Computed values

[rev-vdW-DF2] Al(CH3CH(CH2)CH3)(CH2CHCH2) adsorbed on Al/Ir-terminated IrAl(110): Bader charge on the adsorbate (net) = 0.44 e, ΔΦ (after minus before adsorption) at one adsorbate per 1.02 nm² = -0.65 eV, harmonic ν_max of the adsorbate = 3065 cm⁻¹
[PBEsol] Mo (Im-3m), 1/2⟨111⟩ edge dislocation, Burgers vector 1/2⟨111⟩, line along ⟨112⟩, glide plane (110), dipole array with cores 24 Å apart (remark: not checked against measurements): minimum relative change in atomic Voronoi volume at the dislocation core, relative to bulk = -4.9 %, max. ΔV/V_bulk of the atomic Voronoi cells at the core = 15.5 %, 25%-to-75% width of the edge component of the disregistry = 5.1 Å
[r2SCAN] H_i in a-In-Ga-Zn-O (In:Ga:Zn = 2:3:1), charge state q = -1, hydroxyl with r(O–Ga) = 2.05, 2.09 Å, r(O–In) = 2.38 Å and r(H···O) = 1.94 Å to the next O (remark: a learned potential made the glass; this method's wavenumbers just missed their lab check): calculated harmonic O-H stretch frequency = 3650 cm⁻¹, O–H bond distance = 0.969 Å, Bader charge of the hydrogen atom = 0.58 e
[a collision-limit estimate on r2SCAN-D4//PBE0-D3(BJ)] gas-phase reaction MoO2(NEtMe)2 → MoO2(NEtMe) + NEtMe (remark: not checked against measurements): upper bound on log10(k∞/s⁻¹) at 200 °C = -14.2, upper bound on log10(k∞/s⁻¹) at 300 °C = -8.2, upper bound on log10(k∞/s⁻¹) at 400 °C = -4.0
[r2SCAN-D4/SMD//B3LYP-D4 with no outer waters] reaction [PtCl5(H2O)]⁻ + Cl⁻ ⇌ [PtCl6]²⁻ + H2O in aqueous solution (remark: the same calculation in ωB97M-V/SMD missed its lab check; the method's mean absolute error on like measurements is 8.8 log units): log stability constant (log₁₀ K) at 25 °C = 9.0
[HSE06] h-BN, cobalt dopant on a boron site, μ_i = μ_i(pure element) for every species (remark: a hybrid suits this metal reservoir poorly; not checked against measurements): E_form (E_F at midgap) = 6.03 eV, q minimizing the formation energy E_f(q) at E_F = E_g/2 above the VBM = -1 e, formation energy (charge +1, Fermi level at VBM) = 5.04 eV, formation energy (charge 0, Fermi level at VBM) = 6.17 eV, formation energy (charge -1, Fermi level at VBM) = 8.79 eV, formation energy (charge -2, Fermi level at VBM) = 14.29 eV
[ωB97M-V//r2SCAN+rVV10] InF3 (01-12) surface, reaction In* + 3 F* + Zn(C2H5)2(g) → In vacancy + InF2(C2H5)(g) + ZnF(C2H5)(g) at a top In atom (originally bonded to 6 F), lateral cell area of 1.17 nm² (remark: r2SCAN+rVV10 missed its lab check on which materials etch): ΔE_rxn per atom removed (overall reaction) = 4.03 eV
[r2SCAN+rVV10] adsorbate-free ZrN(100), etch step HF(g) → F (on 1 Zr) + H (on 1 N) (HF splitting its H-F bond, starting over Zr and N), lateral cell area of 1.36 nm² (remark: not checked against measurements; no saddle was found): activation energy from the initial state = 0.00 eV
[RPBE//rev-vdW-DF2] reaction Ta(N(CH3)2)4N* → Ta(N(CH3)2)3N* + N(CH3)2* on N-terminated ε-TaN(10-11) (remark: this method puts whole depositions too far uphill): ΔE_r (each adsorbed species calculated separately) = -2.38 eV
[r2SCAN+rVV10] a-SiO2 with a surface OH coverage of 4.1 per nm², reaction O-H* + RuO4 → O-RuO3(OH)* at a full inhibitor layer of pivalic acid (bound by tBuCOOH + OH* → C5H9O2* + H2O; 2.8 per nm²), lateral cell area: 1.45 nm² (remark: not checked against measurements; one patch of a glass that a learned potential made; the slab has a lower form): E_TS relative to the separated reactants = 0.97 eV, ΔE‡ (from the adsorbed state) = 1.55 eV, E_TS(inhibited) − E_TS(uninhibited), each at its best site = 0.34 eV, ΔE, separated reactants → adsorbed products = 0.68 eV
[r2SCAN] Ni2Si (Pnma, no. 62), silicon monovacancy (remark: not checked against measurements): migration volume ΔV_m along [010] = 1.4 Å^3, attempt frequency for hops along the b axis (Vineyard theory) = 28 THz, magnitude of the imaginary frequency at the saddle point along b = 2.4 THz
[LAK on r2SCAN geometries] amorphous phase of In-Ga-Zn-O with 1:3:6 cation stoichiometry, Zn atom (with a share of the trapped electrons; neighbours O at 2.00, 2.11 and 2.21 Å; nearest metal Zn at 2.50 Å; 1.53 Å from the defect) at an O vacancy (charge 0; the missing O was bonded to 1 Ga and 3 Zn; nearest metals Zn at 1.5 Å, Zn at 1.6 Å, Zn at 1.9 Å, Ga at 2.6 Å and Zn at 3.1 Å) (remark: such values missed their lab check; a learned potential made the glass; includes a lasting rearrangement of the glass): electric quadrupole interaction constant C_Q(⁶⁷Zn) = 23.3 MHz, EFG tensor asymmetry = 0.85
[r2SCAN] Cu2SnTe3 (Imm2), axes a < c < b (remark: without dispersion, so weakly bound layers or chains may lie too far apart): a-axis lattice constant = 4.362 Å, b = 12.983 Å, lattice parameter c = 6.080 Å; vs observed: a = 4.274, b = 12.833 Å (powder XRD, on the paper's own axes)
[transition-state theory on rev-vdW-DF2//r2SCAN+rVV10] a-HfO2 with a surface OH coverage of 6.7 per nm², reaction C6H11O* + H2O → C6H12O + OH* at a full inhibitor layer of 3-hexyne (bound by hexyne + H* → C6H11*; 2.5 per nm²), surface cell area 1.19 nm², p = 10 Pa (remark: r2SCAN+rVV10 missed its lab check on layers' densities and losses; one patch of a glass that a learned potential made): Arrhenius activation energy for reaction from the adsorbed state (250 °C) = 0.72 eV, log10 of the first-order rate constant for reaction of the adsorbed species, in s⁻¹, at 250 °C = 5.8, log10 of the back-reaction rate constant in s⁻¹ at 250 °C = 13.0, log10 of the reactive uptake coefficient at 250 °C = -3.1
[rev-vdW-DF2//r2SCAN+rVV10] rearranged form of bare β-Ga2O3(010), after adsorbing 5.1 HF per nm², removal of one surface atom as GaF3(g), 1.37 nm² cell (remark: not checked against measurements; a rebuilt layer, which a real surface needn't reach; an upper bound): minimum removal energy over the sites sampled, any ligands coming from the surface = 4.18 eV
[HSE06] Br2La2P (P-3m1, no. 164), r2SCAN lattice parameters and atomic positions (remark: without dispersion, so weakly bound layers or chains may lie too far apart): ⟨v_F⟩ = 6.70 ×10⁵ m/s